Simulation summary

At the r²SCAN+SOC level, trigonal MoW11S6Te18 (space group No. 157) shows a calculated E_gap (HOMO-LUMO) of 0.038 eV.

According to DFT-PBEsol, monoclinic hafnium monosilicide (HfSi) (space group No. 15) has an average volume per atom of 16.6 Å3/atom. When HfSi (Pnma) is measured, the volume is 16.97 Å³/atom (diffraction).

According to DFT-HSE06, the (110) tetragonal ordered Hf1.5Zr0.5Rh surface (space group No. 123) (t_film = 4.6 Å) has an electronic density of states near the Fermi level (within about 0.2 eV) of 0.688 states/eV per atom.

According to r²SCAN+D3(BJ), trigonal ordered Hf0.75Ti0.25Se2 (space group No. 164) has a lattice parameter along the a axis of 3.706 Å and a unit cell dimension c of 24.63 Å.

At the AM05 level, cubic TiMo (space group No. 221) shows an average volume per atom of 15.2 Å3/atom.

According to DFT (LDA), the (11-20) rhombohedral Na2ScO6I surface (space group No. 148) (t_film = 8.2 Å) has an ionization potential of 6.56 eV.

According to DFT-PBEsol, a (110) thin film of YPd2Sn (thickness ≈ 7 Å, Au substituted for the outermost Pd) has an electron work function of 3.90 eV.

According to optPBE-vdW, Au on the Pb site (Au_Pb) (site 3 of 5) in orthorhombic Pb5CdSe3Te3 (space group No. 25) (substituted fraction x = 1/10) (remark: doubtful: it includes the strain energy of another functional's geometry) has a substitution energy of 1.51 eV.